First-principles data

When Mo2Ga2C (P63/mmc, #194) (uniaxially strained by -0.8% along [0001]) is calculated with DFT (r2SCAN), the lattice constant a is 3.060 Å, the lattice constant c is 17.83 Å, the density is 7.888 g/cm³, the mean distance to the nearest neighbour is 2.243 Å, the shortest distance from C to its first shell of neighbours is 2.114 Å and the longest distance from C to its first shell of neighbours is 2.114 Å. Measurements on unstrained Mo2Ga2C (P63/mmc) find a = 3.031, c = 18.11 Å.
When CH5NS2 (Pc, #7) (pressurized to 4 GPa) is calculated with DFT (LDA), the volume is 9.9 Å³ per atom.
We ran SevenNet-0 (machine-learned potential) on ZrGa2-type TiAl2 and found that its volume is 16.0 Å³ per atom. As measured, it has a volume of 16.09 Å³/atom (diffraction).
We ran DFT-PBEsol on SrZrTeO6 (P312, #149) (pressurized to 9 GPa) (remark: doubtful) and found that its hole mass (harmonic mean over directions) is 1.376 m_e.
When HfScIr2 (P42/mmc) is calculated with DFT (LDA) (remark: doubtful: it includes the strain energy of another functional's geometry), the energy relative to the Fm-3m order is 6.161 meV/atom.
When Sn3S5Se (P3m1, #156) is calculated with rev-vdW-DF2, the volume is 22.4 Å³ per atom.
When YGa (Cmcm, #63) (uniaxially strained by +1% along [100]) is calculated with HSE12s, the density of states within about 0.2 eV of the Fermi level is 0.677 states/eV per atom, the mean Fermi velocity is 3.293 10⁵ m/s, the energy relative to the unstrained cell is 0.669 meV/atom and the uniaxial stress, positive in tension is 0.890 GPa.
When NiPt3Si8 (Pm-3m) (-1.2% biaxial strain in the (110) plane) is calculated with DFT (r2SCAN), the density is 7.923 g/cm³, the mean distance to the nearest neighbour is 2.396 Å, the shortest distance from Ni to its first shell of neighbours is 2.366 Å, the longest distance from Ni to its first shell of neighbours is 2.374 Å and the strain normal to the (110) plane is 1.833 %.